First-principles data

At the MEAM (force field) level, the (110) body-centered cubic molybdenum surface (4.5 Å thick layer) shows a surface energy of 2.84 J/m². Measurements on Mo (bcc, Im-3m) find a mean surface energy of 2.2 J/m².

At the hybrid DFT (HSE06) level, a 2D sheet of GeTe (germanium telluride) shows an electron affinity of 3.21 eV.

According to RPBE, a (11-20)-oriented surface of trigonal SiC2 (silicon dicarbide) (#164) (4.4 Å thick layer) has a computed band gap of 0.19 eV.

According to DFT (r2SCAN), Ir-site Cr in pyrite-type iridium oxide (substitution level 1/8) (remark: doubtful: the cells may be in different spin or electronic states, so their differences needn't come from the stated change) has a substitution energy of -3.81 eV.

According to PW91, a (100)-oriented surface of monoclinic In2O3 (indium oxide) (#12) (11.6 Å thick layer) has an electron affinity of 5.64 eV. In the lab, In2O3 (Ia-3) shows an electron affinity of 4.3 eV.

According to PBE+D3(BJ), TiSnSe4 (P2/m) has an energy of formation of -0.68 eV per atom.

At the DFT-PBE level, a neutral Sn vacancy in trigonal ordered Ge0.5SiSn0.5C (#156) (24-atom supercell, referenced to the pure elements) shows a defect formation energy of 3.59 eV.

At the DFT-PBEsol level, triclinic ordered In0.25Ga0.75P0.75Sb0.25 (#1) shows a volume of 23.3 Å³ per atom.

At the DFT-PBEsol level, a (110)-oriented surface of cubic ReTe2 (rhenium ditelluride) (#205) (9.2 Å thick layer) shows a work function of 4.56 eV.

According to optB88-vdW, monoclinic ordered W0.5Mo0.5TeSe (#6) (remark: doubtful) has a mean electron mass of 0.55 electron masses.

According to DFT-PBEsol, a (101)-oriented surface of β-copper(I) tetraiodomercurate(II) (#121) (16.7 Å thick layer) has an ionization potential of 5.23 eV.

According to DFT-PBEsol, trigonal MgZn2S2Se (#156) (remark: without LO-TO splitting) has a top optical phonon of 356 cm⁻¹.

At the DFT-PBE level, orthorhombic ordered LiCaSb0.25P0.25As0.5 (#42) shows an energy of formation of -0.86 eV per atom.

At the DFT-PBE level, FeSiO3 (C2/c) shows a volume of 11.5 Å³ per atom. Experiment gives FeSiO3 (Pbca) a volume of 10.94 Å³/atom (diffraction).

At the DFT-PBE level, orthorhombic MgTiB4 (#71) shows a density of 3.540 g/cm³, a mean distance to the nearest neighbour of 1.976 Å, a lattice constant a of 3.046 Å, a lattice constant b of 5.281 Å, a lattice constant c of 6.730 Å and a mean distance from Mg to its 12 nearest neighbours of 2.442 Å.

At the DFT-PBE level, B20 nickel monosilicide (#198) shows a volume of 11.5 Å³ per atom. In the lab, NiSi (Pnma) shows a volume of 12.15 Å³/atom (diffraction).

At the DFT-PBE level, the (111) cubic ordered Mg0.25Cd0.75 surface (#221) (5.1 Å thick layer) shows a surface energy of 0.40 J/m².

At the DFT-PBEsol level, a 2D sheet of ordered In0.75Ga0.25Se shows a mean electron mass of 0.17 electron masses.

According to DFT-PBEsol, the (0001) trigonal Co2AlSi2 surface (#164) (9.3 Å thick layer) has a density of states within about 0.2 eV of the Fermi level of 0.274 states/eV per atom.

According to DFT-PBEsol, the (100) orthorhombic ZrPtSi2 surface (#31) (6.1 Å thick layer) has a mean distance to the nearest neighbour of 2.534 Å, a distance between the film's outermost nuclei of 4.316 Å and a shortest distance between two atoms of 2.439 Å.

At the GLLB-SC level, W2Se3S (Cm) (remark: doubtful) shows a mean electron mass of 0.47 electron masses.

According to DFT-PBE, α-germanium has a lattice constant a of 5.757 Å, a density of 5.056 g/cm³, a mean distance to the nearest neighbour of 2.493 Å and a mean distance from Ge to its 4 nearest neighbours of 2.493 Å. Experiment gives it a = 5.658 Å (diamond cubic, high purity) and a density of 5.32 g/cm³ (diamond, 298 K).

According to PET-MAD-S 1.6 (machine-learned potential), orthorhombic In2H2ClF3 (#69) has a shear modulus (Hill average) of 29.22 GPa, a Young's modulus (Hill average) of 76.38 GPa and a highest zone-centre vibration of the computed cell of 1746 cm⁻¹.

According to PET-OMat-S (machine-learned potential), trigonal RuCoRh (#156) has a volume of 13.0 Å³ per atom.

At the PBE+rVV10L level, rocksalt barium telluride (#225) (remark: doubtful: it includes the strain energy of another functional's geometry) shows an energy of formation of -1.80 eV per atom. Measurements on it find a formation enthalpy of -64.4 kcal/mol (298 K).

According to PET-OMat-S (machine-learned potential), orthorhombic KBiPb (#74) has a bulk modulus of 24 GPa.

According to PET-OMAD-S (machine-learned potential), the (11-20) trigonal Ga2AlP2As surface (#156) (7.8 Å thick layer) has a surface energy of 0.82 J/m².

At the DFT (r2SCAN) level, F substituting for O (next to 2 Ta) in TaNbO5 (Pm) (1 in 20) shows a substitution energy of -0.63 eV.

According to PBE0@PBE, Mg-site Sn (site 2 of 2) in trigonal ordered Mg2Ge0.5Si0.5O4 (#156) (substitution level 1/8) has a computed widest gap near the Fermi level of 3.220 eV and a computed gap between filled and empty levels of 3.220 eV.

At the DFT-PBE level, tetragonal Ta8Co3Ni (#89) shows an energy of formation of -0.25 eV per atom.

According to DFT-PBEsol, orthorhombic V2AlB2 (#65) has a density of states within about 0.4 eV of the Fermi level of 0.830 states/eV per atom, a spin polarisation near the Fermi level of 0.43 % and a largest spin moment on one atom of 0.331 μB.

At the DFT-PBE level, the (11-20) rhombohedral ordered AlP0.5As0.5 surface (#160) (13.9 Å thick layer) shows a mean distance to the nearest neighbour of 2.390 Å, a distance between the film's outermost nuclei of 12.56 Å and a shortest distance between two atoms of 2.331 Å.